First-principles data

r2SCAN predicts that LaCuAl3 (I4mm) has a ρ_ph(300 K) in the ab plane of 12.63 μΩ·cm, a 300 K lattice-scattering resistivity along c of 19.06 μΩ·cm, an electron-phonon interaction constant lambda of 0.238 and an electron mean free path λ (300 K) of 15.60 nm. B3LYP+SOC gives CsCuC2 (#123) a lowest Γ-point phonon frequency excluding acoustic modes (imaginary reported as negative) of 31.60 cm^-1. MACE-MPA-0 (machine-learned potential) predicts that HfTaAg (#129) has a lowest Γ-point phonon frequency excluding acoustic modes (imaginary reported as negative) of 64.14 cm^-1. r2SCAN predicts that beta-PbO2 (P42/mnm) (+2.4% biaxial strain in the (100) plane) (remark: without LO-TO splitting) has a highest optical phonon frequency at Γ of 625 cm^-1. In experiments on unstrained PbO2 (P42/mnm), the highest zone-centre phonon is 653 cm⁻¹ (Raman). HSE06 predicts that LiYSn2 (#139) (remark: without LO-TO splitting) has a highest optical phonon frequency at Γ of 270 cm^-1. LDA predicts that In2CF2 (#164) has a formation enthalpy of -0.90 eV atom⁻¹. PBEsol predicts that LiSr2AuO4 (P4/mmm) (remark: without LO-TO splitting) has a highest optical phonon frequency at Γ of 626 cm^-1. rMS-RPBEl gives Ti3Te5Se (#146) (remark: doubtful: it includes the strain energy of another functional's geometry) a formation enthalpy of -0.78 eV atom⁻¹. rSCAN gives AlAs (P42/mnm) (-3.6% uniaxial strain along [110]) a calculated min. direct gap of 1.514 eV. Measurements on unstrained AlAs (F-43m) find a smallest direct gap of 2.9 eV (300 K). r2SCAN+D3(BJ) predicts that Al5N4 (R-3m) (remark: without LO-TO splitting) has a highest optical phonon frequency at Γ of 846 cm^-1. optB88-vdW gives LaRu2Ga3 (#191) a formation enthalpy of -0.38 eV atom⁻¹. r2SCAN gives Ta3Al5 (#42) a ρ(300 K) of 83.9 μΩ·cm. r2SCANh predicts that CuAgGa2Br8 (#5) has a calculated energy gap of 3.09 eV. PBEsol predicts that AgIn2BiS2 (#119) has a formation enthalpy of -0.18 eV atom⁻¹. MACE-MPA-0+D3(BJ) (machine-learned potential) predicts that Ba4SnGeSeS7 (P1) has a transverse sound velocity v_t of the polycrystalline aggregate of 1.770 km/s and a Debye temperature from elastic constants of 192.9 K. r2SCAN predicts that In4BP3Sb2 (#8) has a max. Γ phonon freq. (computed cell) of 647.5 cm^-1. PBEsol+D4 predicts that In2GaBAs4 (Pmm2) has an incompressibility of 72 GPa. PET-OMat-S (machine-learned potential) predicts that ZrAuCuZn (F-43m) has a mean atomic volume of 16.7 Å³/atom. PBEsol predicts that BaCaAg2As2 (#164) (+1% equibiaxial strain in (11-20)) has an E_strained − E_unstrained of 1.387 meV/atom and an avg. in-plane stress (+ = tension) of 0.993 GPa. HSE06 predicts that NiAlF6 (#12) has a net spin moment of 0.12 μB/atom. PBEsol gives Zr3C2 (#166) (constrained to the Ta3C2 lattice) a mean density of states in a window of roughly ±0.2 eV centred on E_F of 0.419 states/eV per atom, a direction-averaged Drude plasma frequency of 3.704 eV, an ω_p (basal plane) of 3.624 eV, an unscreened plasma frequency along c of 3.859 eV, a (ρλ)_avg over directions of 15.67 10⁻¹⁶ Ω m² and a basal-plane resistivity scaling figure of merit (ρ_0λ) of 16.54 10⁻¹⁶ Ω m². HSE06 predicts that In2SnSe5 (P1) (remark: without LO-TO splitting) has a highest optical phonon frequency at Γ of 261 cm^-1. HSE06 predicts that SrMg4Sc (#216) (uniaxial [110] strain of +2.4%, laterally clamped) has a calculated energy gap of 0.00 eV. r2SCAN gives Ti2WAl3 (Cmmm) (remark: without LO-TO splitting) a highest optical phonon frequency at Γ of 343 cm^-1. HSE06 predicts that BeZn2Se3 (P3m1) (at 1 GPa) has a calculated min. direct gap of 3.022 eV. MACE-MPA-0 (machine-learned potential) gives La2CdCuSi2 (#187) a formation enthalpy of -0.55 eV atom⁻¹. HSE06 predicts that LaAuAs (#156) (remark: doubtful: it includes the strain energy of another functional's geometry) has a formation enthalpy of -1.11 eV atom⁻¹. PBEsol gives Pb2CdS2Se (P-3m1) (remark: doubtful) an average high-frequency dielectric constant of 15.70 and a mean long-wavelength refractive index of 3.963. MS-B86bl predicts that beta-tungsten diphosphide has a mean density of states in a window of roughly ±0.2 eV centred on E_F of 0.176 states/eV per atom. r2SCAN predicts that YInCu2O4 (#10) has a mean atomic volume of 14.6 Å³/atom. OFR2 predicts that corundum-type vanadium sesquioxide (#167) has a mean density of states in a window of roughly ±0.4 eV centred on E_F of 0.614 states/eV per atom, a spin polarization around the Fermi energy of 84.64 % and a largest local magnetic moment (spin contribution) of 1.870 Bohr magnetons. In experiments on it, the ordered moment is 1.2 μB (for V). r2SCAN+D3(BJ) predicts that SrAg2GaIn (#44) has a formation enthalpy of -0.33 eV atom⁻¹.